Calculated properties

AM05 run on Pb5Ge3Si2 (space group No. 160) finished: density of states within about 0.2 eV of the Fermi level = 0.408 states/eV per atom
MS-PBEl run on Mg6ZnSi (space group Pm-3) finished: volume = 20 Å³ per atom
AM05 run on RbHg2InSe4 (space group No. 23) finished: volume = 33 Å³ per atom
r2SCAN run on Cu2ScInS3Te (space group No. 1) finished: electron effective mass = 0.34 electron masses
r2SCAN run on LiTaNb2O8 (space group No. 8) finished: highest zone-centre vibration of the computed cell = 970.2 cm⁻¹, energy of mixing from LiNb3O8 and LiTa3O8 in the Cm structure = 8.018 meV/atom
r2SCAN+D3(BJ) run on ZrTe2 (space group R-3m), +1% biaxial strain in the (0001) plane (remark: without LO-TO splitting) finished: highest zone-center phonon = 211 cm⁻¹
HSE06 run on InGaNBi (space group Pm) finished: calculated band gap = 0.0 eV
PBEsol run on chalcopyrite CuBS2, (100)-plane biaxial strain: +2.25%, cell clamped out of plane finished: energy relative to the unstrained cell = 11.80 meV/atom, mean in-plane stress, positive in tension = 5.818 GPa
HSE06 run on CaMgIn (space group No. 129), at 1 GPa finished: lowest optical phonon at the zone centre (negative if imaginary) = 74.67 cm⁻¹
r2SCAN run on CdB2GeO6 (space group No. 148), constrained to the MgB2GeO6 lattice finished: mean distance to the nearest neighbour = 1.487 Å, mean distance from the Cd site to its 6 nearest neighbours = 2.203 Å
r2SCAN+rVV10 run on Ni2In (space group Fd-3m) finished: volume = 13 Å³ per atom; vs measured: Ni2In (P63/mmc): volume 13.56 Å³/atom (diffraction)
LDA run on In3As2Sb (space group P3m1) finished: volume = 30 Å³ per atom
PBEsol run on CuNi2Si (space group No. 123) finished: resistivity from phonons at 300 K (in the basal plane) = 13.90 μΩ cm, resistivity from phonons at 300 K (along c) = 7.825 μΩ cm, electron-phonon coupling constant λ = 0.290, electrons' mean free path at 300 K = 8.061 nm
vdW-DF-cx run on cobalt monosilicide (space group No. 14) finished: density of states within about 0.2 eV of the Fermi level = 0.171 states/eV per atom
WC+SOC run on HfLu2Au (space group P4/mmm) finished: density of states within about 0.2 eV of the Fermi level = 0.850 states/eV per atom, mean Fermi velocity = 3.371 10⁵ m/s
vdW-DF3-opt1 run on GaAlNP (space group No. 115) finished: formation energy = -0.6 eV per atom
r2SCAN run on AlVO4 (space group F-43m), -1% biaxial strain in the (001) plane finished: energy relative to the unstrained cell = 1.021 meV/atom, mean in-plane stress, positive in tension = -0.780 GPa
PBEsol run on VO2 (space group Pnnm), on the lattice of MnO2 finished: magnetic moment = 0.3 μB per atom
MACE-MPA-0 (machine-learned potential) run on IrC (space group P63/mmc), on the lattice of IrB (remark: without LO-TO splitting) finished: highest zone-center phonon = 86 cm⁻¹
HSE06 run on CaIrFeGe2 (space group F222) finished: calculated band gap = 0.0 eV
r2SCAN run on AgCuScAlS4 (space group No. 82) finished: density = 3.682 g/cm³, mean distance to the nearest neighbour = 2.329 Å, lattice constant a = 5.597 Å, lattice constant c = 10.70 Å, mean distance from Al to its 4 nearest neighbours = 2.265 Å, mean distance from Sc to its 4 nearest neighbours = 2.472 Å
r2SCAN run on SrPdSn3 (space group No. 42) finished: density of states within about 0.4 eV of the Fermi level = 0.325 states/eV per atom
MACE-MPA-0+D3(BJ) (machine-learned potential) run on Ba2Ca2Zn2BiAs3 (space group No. 8) finished: transverse speed of sound in a polycrystal = 1.988 km/s, elastic Debye temperature = 218.1 K
HSE06 run on Pb3ZnSTe2Se (space group Pm), -1.2% uniaxial strain along [001] finished: longest distance from S to its first shell of neighbours = 2.833 Å, mean transverse strain = 0.344 %